First-principles data

According to PBE+D3(BJ), In2SbAsSeTe5 (Pm) has a V/N of 28.7 Å³ per atom.

At the GFN1-xTB (tight binding) level, spinel MgTi2O4 (biaxial ε∥ = -1.6%, (001) plane) shows a V/N of 9.2 Å³ per atom.

At the GGA-PBEsol level, Fe3CoNi8 intermetallic (Pmmm) shows a maximum first-shell Co–neighbour separation r_max of 2.470 Å.

At the GGA-PBE level, indium chromium oxide (InCrO3) (R3c) (biaxial ε∥ = +1%, (11-20) plane) shows a highest spin magnetic moment among all atomic sites of 2.711 μ_B, a strain energy of 1.702 meV atom⁻¹ and a direction-averaged in-plane stress σip (positive for tension) of 2.606 GPa. Experiment gives InCrO3 (Pnma) an ordered moment of 2.5 μB (for Cr, at 1.5 K, by neutron diffraction, on a polycrystal).

At the r²SCAN level, hafnium zirconium titanium nitride (HfZr2Ti3N6) (Cm) (biaxial ε∥ = +1.5%, (001) plane) shows a V/N of 11.0 Å³ per atom.

At the SCAN level, CoCuAl4 intermetallic (R-3m) shows an electronic DOS in a window of about ±0.2 eV centered on the Fermi energy of 0.463 states/eV per atom.

According to GGA-PBEsol, barium iron niobate (Ba2FeNbO6) (P4/mmm) (remark: not the ground state) has a heat of formation of -2.64 eV/atom.

At the GGA-PBE level, delta-AuSn (P63/mmc) shows a V/N of 23.9 Å³ per atom. When it is measured, the volume is 22.35 Å³/atom (diffraction).

According to GGA-PBEsol, aluminum scandium nitride (AlSc2N3) (P-3m1) has a heat of formation of -1.77 eV/atom.

At the GGA-PBE level, SrAl2ZrO6 (R32) (at 12 GPa) shows a V/N of 9.8 Å³ per atom.

At the GGA-PBEsol level, zirconium titanium palladium silicide (ZrTi2PdSi4) (Pm) shows a shortest center-to-vertex distance in the Ti coordination polyhedron of 2.516 Å and a maximum first-shell Ti–neighbour separation r_max of 2.808 Å.

According to GGA-PBE, zinc nickel oxide (Zn2NiO3) (P-3m1) (biaxial ε∥ = -2%, (0001) plane) has a magnetic moment of 0.00 μB per atom.

According to GGA-PBEsol, Fe5Pt3 intermetallic (Cmmm) (remark: doubtful: it includes the strain energy of another functional's geometry) has a heat of formation of -0.14 eV/atom.

According to GGA-PBE, sodium gold chloride (Na3AuCl4) (I4/mmm) has a heat of formation of -1.33 eV/atom.

According to LDA, Sc3YGa2N6 (Cm) (remark: doubtful: it includes the strain energy of another functional's geometry) has a heat of formation of -1.49 eV/atom.

At the MACE-MPA-0 (machine-learned potential) level, WMoS3Se (P3m1) (remark: doubtful: it includes the strain energy of another functional's geometry) shows a heat of formation of -0.76 eV/atom.

According to rigid-ion Morse (force field), magnesium oxide (MgO) (biaxial ε∥ = +0.8%, (001) plane) has a strain energy of 1.193 meV atom⁻¹ and a direction-averaged in-plane stress σip (positive for tension) of 2.457 GPa.

According to PET-OMAD-S (machine-learned potential), thortveitite-type indium germanate (C2/m) (-0.5% axial strain in the [001] direction) has a V/N of 13.0 Å³ per atom. In experiments on unstrained In2Ge2O7 (C2/m), the volume is 12.73 Å³/atom (300 K, diffraction).

At the LDA level, hafnium zirconium titanium sulfide (Hf2ZrTiS8) (P-42m) (under 7.5 GPa pressure) shows an electron effective mass m* of 0.16 m0.

At the optB88-vdW level, PbZrO2Se (P4/mmm) shows a directionally averaged hole effective mass (harmonic mean) of 0.172 m0.

According to MACE-MPA-0 (machine-learned potential), rock-salt germanium selenide (Fm-3m) has a bulk modulus of 62 GPa. In the lab, GeSe (Pnma) shows a bulk modulus of 37.9 GPa.

At the GGA-PBEsol level, hafnium zirconium oxide (HfZr2O6) (Immm) (remark: doubtful) shows a directionally averaged hole effective mass (harmonic mean) of 0.702 m0.

At the r²SCAN level, a sheet of MoZrTaTe6 shows an electronic DOS in a window of about ±0.2 eV centered on the Fermi energy of 0.499 states/eV per atom, a spin polarisation of the electronic states near the Fermi level of -11.86 % and a highest spin magnetic moment among all atomic sites of 1.576 μ_B.

According to EAM (force field), W3Mo4 intermetallic (Fmmm) (biaxial ε∥ = -0.8%, (001) plane) has a strain energy of 3.239 meV atom⁻¹ and a direction-averaged in-plane stress σip (positive for tension) of -4.180 GPa.

At the RPBE level, niobium vanadium oxide (NbVO5) (Cm) (biaxial ε∥ = -3.6%, (001) plane) shows an electron effective mass m* of 1.93 m0.

At the r²SCAN level, ordered Al0.25Ga0.75N (P3m1) (-1.5% axial strain in the [11-20] direction) (remark: without LO-TO splitting) shows a highest Γ-point phonon frequency of 784 cm-1.

According to GGA-PBEsol, ordered Ba0.75Sr0.25Te (Pm-3m) (-2% axial strain in the [110] direction) has a directionally averaged hole effective mass (harmonic mean) of 0.349 m0, a strain energy of 1.887 meV atom⁻¹ and an applied uniaxial stress (σ > 0 for tension) of -0.742 GPa.

According to PBE+U, lithium chromium iron oxide (Li5CrFe4O10) (R-3m) has a heat of formation of -2.05 eV/atom.

According to SevenNet-l3i5 (machine-learned potential), beta-divanadium hydride (C2/m) has a V/N of 9.7 Å³ per atom.

According to CHGNet 0.3.0 (machine-learned potential), MnAu2 (I4/mmm) (at 5 GPa) (remark: without LO-TO splitting) has a highest Γ-point phonon frequency of 151 cm-1.

At the GGA-PBE level, cristobalite-type BPO4 (I-4) shows an electron effective mass m* of 0.58 m0.

At the GGA-PBE level, In3GaN4 (P3m1) (+3.6% biaxial strain in the (10-10) plane) shows a unit-cell parameter c of 11.79 Å, a density of 6.218 g/cm^3, a mean NN distance of 2.119 Å, a shortest center-to-vertex distance in the N coordination polyhedron of 1.994 Å, a maximum first-shell N–neighbour separation r_max of 2.260 Å and a strain along the (10-10) plane normal of -2.721 %.